Simulation summary

bismuth selenoiodide (Pnma) by HSEsol => calculated bandgap 2.13 eV; vs measured: optical gap = 1.28 eV (optical absorption)
strontium hexafluorotitanate (P-31c) by r2SCAN+U => V/N 16.3 A^3/atom
barium aluminum tantalate (Fm-3m) by DFT (PBE) => magnetization M 0.00 μB/atom
Rb2TeSe4 (Cmcm) by G₀W₀@r2SCAN (with r2SCAN's spin-orbit coupling added) => minimum vertical band gap from one-shot GW with spin-orbit coupling 1.80 eV, calculated ΔE_g (direct minus fundamental, SOC-corrected G0W0) 0.00 eV
Co7Ge (Im-3m), compare: mixture by PBEsol against the same mixture => formation energy with respect to competing phases (PBEsol) 103 meV per atom
chloryl fluoride (P212121) by diffusion Monte Carlo on cohesion (with LDA's fixed nodes) => diffusion Monte Carlo cohesive energy 1.99 eV/atom
FeTiGe (P-62m) by r2SCAN meta-GGA => G 77 GPa, E-modulus 196 GPa
CaAg2O2 (I41/amd) by r2SCAN meta-GGA => V/N 15.3 A^3/atom
AgTlI2 (I4/mcm) by HSE06 hybrid DFT => calculated bandgap 2.24 eV
CaKSb (P63/mmc) by r2SCAN+rVV10 => density 3.54 g/cm³, energy relative to the most stable decomposition products 51 meV per atom, energy of cohesion 2.91 eV/atom
Au3CsSe2 (P-3m1) by r2SCAN+rVV10 => V/N 29.3 A^3/atom; vs measured: volume = 29.64 Å³/atom (diffraction)
LuCuMo2O8 (P-1) by r2SCAN meta-GGA => E_f -2.30 eV/atom
ReAu2Cl6 (Fm-3m) by r2SCAN meta-GGA => V/N 23.1 A^3/atom
CoMn2H7 (R-3m) by r2SCAN meta-GGA => E_f -0.07 eV/atom
MnV2O5 (C2/c), element: Mn by PBEsol+U+V (U and V by linear response) => maximum local magnetic moment (PBEsol+U+V) 4.17 μ_B
LiVO6S (Pna21) by r2SCAN+U => calculated E_g (direct) 3.46 eV
Ca2Pt3O8 (R-3m) by HSE06 hybrid DFT => E_f -1.41 eV/atom
AuAgCs2Cl6 (P-1) by r2SCAN+rVV10 => V/N 28.2 A^3/atom; vs measured: AuAgCs2Cl6 (Fm-3m): volume = 28.53 Å³/atom (diffraction)
Al2Fe3Mn (Cmmm) by DFT (PBEsol) => V/N 11.1 A^3/atom
chromium niobate (Imma) by r2SCAN+U => V/N 10.7 A^3/atom
AuFeRb2Cl6 (I4/mmm) by r2SCAN+U+rVV10 => V/N 26.0 A^3/atom
Cu3Ni2S12 (P2/m) by r2SCAN+rVV10 => density 4.11 g/cm³, energy relative to the most stable decomposition products 34 meV per atom, energy of cohesion 3.72 eV/atom, total density of states (TDOS) at E_F 0.40 per eV per atom
TaCsS3 (P212121) by HSE06 hybrid DFT => calculated E_g (direct) 1.17 eV
CoY (P63/mmc) by r2SCAN meta-GGA => magnetization M 0.00 μB/atom; vs measured: CoY (amorphous): saturation moment per atom = 0.3 μB (film, 4.2 K)